First-principles data

PET-OMat-S+D3(BJ) (machine-learned potential) run on trigonal ordered ZnS0.625Se0.375 [P3m1], +3% biaxial strain in the (0001) plane finished: energy difference ΔE with respect to the unstrained lattice = 15.77 meV atom⁻¹, average in-plane stress (tensile positive) = 3.889 GPa
PBEsol run on trigonal PdCuAl2 [P-3m1] (remark: without LO-TO splitting) finished: highest Γ-point phonon frequency = 276 1/cm
MACE-MPA-0 (machine-learned potential) run on ZrMoSi [P-62m] finished: E_f = -0.74 eV per atom
PBEsol run on rhombohedral ScCu3Se3 [R-3], +3% biaxial strain in the (0001) plane finished: volume = 18.6 Å³/atom
PBE+D3(BJ) run on trigonal Ag3AuI4 [P3m1], -1.5% biaxial strain in the (0001) plane finished: unit-cell parameter a = 4.334 Å, unit-cell edge length c = 14.79 Å, ρ = 7.093 g/cc, mean nearest-neighbor separation = 2.864 Å, shortest Ag nearest-neighbour distance = 2.858 Å, longest Ag bond length in the first coordination shell = 2.925 Å
PBE run on AuHO2, two-dimensional structure, +0.75% uniaxial strain along a shortest lattice vector (remark: doubtful) finished: EA = 5.03 eV
PBEsol run on hexagonal ZrC (zirconium carbide) [P63/mmc] finished: N(E) within ~0.2 eV of E_F = 0.105 states/eV per atom, G_VRH = 64.07 GPa, isotropic Young's modulus in the Voigt–Reuss–Hill (VRH) scheme = 172.2 GPa [measured: ZrC (Fm-3m): shear modulus = 162 GPa, Young's modulus = 388 GPa (polycrystal, 298 K)]
rev-vdW-DF2 run on hexagonal ordered Mo0.5W0.5S2 [P-6m2] finished: volume = 17.9 Å³/atom
PBEsol run on orthorhombic MnFeNi2 [Pmmm], +0.8% biaxial strain in the (001) plane (remark: not the ground state) finished: magnetic moment per atom = 1.24 μ_B/atom
Stillinger-Weber (force field) run on monoclinic ordered Cd0.5Zn0.5S [Cm], +1% uniaxial strain along [001] finished: energy difference ΔE with respect to the unstrained lattice = 0.617 meV atom⁻¹, uniaxial normal stress (compression negative) = 0.861 GPa
PBE run on rhombohedral antimony [R-3m], +0.75% uniaxial strain along [0001] finished: volume = 31.9 Å³/atom [measured: unstrained Sb (R-3m): volume = 30.14 Å³/atom (diffraction)]
MACE-MPA-0 (machine-learned potential) run on FeB-type YPt [Pnma] finished: volume = 22.5 Å³/atom